Crystal; Symmetry; Case; Theory; Result; observed
rock-salt RbF; Fm-3m; chlorine substitutional on fluorine, sublattice concentration 1/16; PBE0@PBE; "computed max. energy gap near E_F 7.793 eV; computed electronic gap between occupied and empty levels 7.793 eV"; undoped RbF (rock salt, Fm-3m): band gap 10.3 eV (mostly low-temperature values)
Pb2ZrTiO6; Pm; neutral titanium self-interstitial, 30 atoms per supercell; B3LYP; "computed max. energy gap near E_F 2.059 eV; computed electronic gap between occupied and empty levels 1.486 eV"; -
3R-MoTe2; -; neutral tellurium vacancy (site 1 of 2), 36 atoms per supercell; r2SCAN+rVV10; "computed max. energy gap near E_F 0.604 eV; computed electronic gap between occupied and empty levels 0.604 eV"; undoped MoTe2 (2H (alpha), P63/mmc): band gap 0.96 eV (77 K, scanning tunneling spectroscopy)
InGaAl2P4; Pm; neutral aluminum on the indium site, 32 atoms per supercell; LAK; "computed max. energy gap near E_F 2.158 eV; computed electronic gap between occupied and empty levels 2.158 eV"; -
Mg3Zn2O5; R-3m; indium substitutional on magnesium (site 2 of 2), sublattice concentration 1/12; r2SCAN; "computed max. energy gap near E_F 2.422 eV; computed electronic gap between occupied and empty levels 0.000 eV"; -
BiSbTe3; -; selenium substitutional on tellurium (next to 2 Bi and 1 Sb) in a sheet, sublattice concentration 1/12; PBE; "computed max. energy gap near E_F 0.768 eV; computed electronic gap between occupied and empty levels 0.768 eV"; -
Si3GeO8; C2; neutral silicon vacancy (site 2 of 2), 24 atoms per supercell; HSE06; "computed max. energy gap near E_F 2.813 eV; computed electronic gap between occupied and empty levels 1.535 eV; net spin magnetic moment per cell 4 μ_B; maximum local spin moment 0.823 μ_B"; -
Li6Hf2O7; C2/c; -; HSE06; "computed max. energy gap near E_F 5.971 eV; computed electronic gap between occupied and empty levels 5.971 eV"; -